Calculated properties

## In2SeS, sheet, +1.2% biaxial strain in its plane
PET-OMat-S (machine-learned potential) results
energy difference ΔE with respect to the unstrained lattice: 2.049 meV/atom
avg. in-plane σ2D (tension > 0): 0.771 N/m

## Ir3Ga (Pm-3m)
PBEsol results
average volume per atom: 14.1 Å³/atom

## CdHgTe2 (P-4m2)
PBEsol results
unit cell dimension a: 4.604 Å
c-axis lattice parameter: 6.495 Å
ρ: 6.853 g cm⁻³
average distance from each atom to its closest neighbor: 2.815 Å

## 2H-SiC (P63mc)
PBEsol results
ΔEf: -0.27 eV atom⁻¹
experimental value: SiC (phase not stated): formation enthalpy -15 kcal/mol, or -0.325 eV/atom (298 K)

## BAlN2 (P-4m2), -1.5% (001) biaxial strain
LDA results
calculated bandgap: 3.10 eV

## Hf2WVO8 (C2/m)
PBE results
ΔEf: -2.77 eV atom⁻¹

## gamma-Ge3N4 (Fd-3m)
PBEsol results
Vickers hardness (empirical model): 25.40 GPa
speed of sound (longitudinal, polycrystalline): 8.388 km s⁻¹
polycrystalline transverse sound velocity: 5.076 km s⁻¹
θD^el: 776.5 K
experimental value: nanoindentation hardness 31 GPa (polycrystal, nanoindentation)

## InGaAlP3 (Cm), at a pressure of 2 GPa
GW (G0W0@PBE) results
calculated smallest direct gap: 2.345 eV

## cubic RbCdF3 (Pm-3m)
PBEsol0 results
calculated bandgap: 5.29 eV

## HfTi3O8 (Cm)
PBEsol results
unit cell dimension a: 10.52 Å
length of lattice vector b: 3.834 Å
c-axis lattice parameter: 7.633 Å
ρ: 5.199 g cm⁻³
average distance from each atom to its closest neighbor: 1.928 Å
lattice parameter β (conventional cell): 111.0 deg

## TiMoS2Se2 (P3m1), ε = +1.5% along [11-20], all other strain components zero
PBE+D3(BJ) results
calculated bandgap: 0.00 eV

## TiPtS2Se2 (C2/m)
PBE+D3(BJ) results
remark: doubtful
mean density of states in a window of roughly ±0.2 eV centred on EF: 0.180 states/eV per atom

## K2CoO2 (P21/c)
PBE+U results
average volume per atom: 19.9 Å³/atom

## GaSb
PBEsol results
unit cell dimension a: 6.108 Å
ρ: 5.581 g cm⁻³
average distance from each atom to its closest neighbor: 2.645 Å
shortest Ga nearest-neighbour distance: 2.645 Å
distance from Ga to its farthest first-shell neighbor: 2.645 Å
experimental value: a = 6.096 Å (zincblende, 298 K), density 5.62 g/cm³ (zincblende)

## Sr2HfMnO6 (P4/mmm), fixed Sr2HfTiO6 cell
WC results
largest single-site spin moment (m_max): 2.688 μB

## Sb2Se2Te, sheet, +0.75% biaxial strain in its plane
revPBE+SOC results
remark: doubtful
EA: 4.80 eV